Formula; Space group; System; Theory; Remark; Result; experiment
tetragonal Cl6CsCuPdRb; I-4m2, tetragonal; -; WC; -; density of states within about 0.4 eV of the Fermi level 0.245 states/eV per atom; -
cubic CdSe4Zn3; P-43m, cubic; -; DFT-PBEsol; -; formation energy -0.63 eV per atom; -
rhombohedral Cd4HgSTe4; R3m, rhombohedral; -; Stillinger-Weber (force field); -; lowest optical phonon at the zone centre (negative if imaginary) 28.99 cm⁻¹; -
Al4As3Bi; P-43m; on the lattice of Ga4As3Bi; LAK; -; computed smallest direct gap 0.969 eV; -
cubic AgBr6Fr2Lu; Fm-3m, cubic; +0.75% uniaxial strain along [110]; PET-MAD-S 1.6 (machine-learned potential); -; volume 35.3 Å³ per atom; -
rhombohedral Ge4SSeTe2; R3m, rhombohedral; at 1.5 GPa; TASK; -; computed band gap 0.53 eV; -
rhombohedral BaCaSe2; R-3m, rhombohedral; -; DFT-PBEsol; -; "elastic constant C33 74.72 GPa; elastic constant C44 35.36 GPa; Poisson's ratio (Hill average) 0.255; longitudinal speed of sound in a polycrystal 4.172 km/s; transverse speed of sound in a polycrystal 2.392 km/s; elastic Debye temperature 254.5 K"; -
rhombohedral Ba2GeMg3; R-3m, rhombohedral; -; DFT (LDA); without LO-TO splitting; highest zone-center phonon 297 cm⁻¹; -
cubic MnPb; P213, cubic; -; optB86b-vdW; -; magnetic moment 1.82 μB per atom; -
stannite CdCu2S4Sn; -; -; DFT (r2SCAN); without LO-TO splitting; highest zone-center phonon 346 cm⁻¹; -
rhombohedral O3SnSr; R-3c, rhombohedral; -; vdW-DF3-opt1; -; volume 13.3 Å³ per atom; O3SnSr (Pnma): volume = 13.13 Å³/atom (diffraction)
tetragonal BeTe2Zn; P-4m2, tetragonal; +1.5% uniaxial strain along [001], other dimensions held; hybrid DFT (HSE06); -; computed band gap 2.51 eV; -
rhombohedral AsHSr; R3m, rhombohedral; -; GLLB-SC; -; hole mass (harmonic mean over directions) 0.339 m_e; -
monoclinic AsF6NS2; C2/m, monoclinic; -; rVV10; -; volume 15.6 Å³ per atom; -
rhombohedral AlAs2In3P2; R3m, rhombohedral; -; DFT (LDA); doubtful: it includes the strain energy of another functional's geometry; formation energy -0.27 eV per atom; -
orthorhombic AlInTe3; Cmc21, orthorhombic; -; DFT (r2SCAN); doubtful: it includes the strain energy of another functional's geometry; formation energy -0.47 eV per atom; -